1. RbLuOS (space group R3m, #160): DFT (PBE) calculated minimum direct band gap 2.071 eV
2. zinc-blende boron phosphide (110) surface, slab thickness = 11.3 Å: DFT (PBE) calculated minimum direct band gap 1.096 eV; vs measured: BP (F-43m): smallest direct gap = 4.25 eV (film, photo- and electroreflectance)
3. beta-lithium sulfate (100) surface, slab thickness = 8.1 Å: DFT (PBE) calculated minimum direct band gap 5.739 eV
4. R8 germanium (10-10) surface (space group R-3, #148), H-passivated thin film, t = 6.5 Å: r2SCAN meta-GGA calculated minimum direct band gap 1.119 eV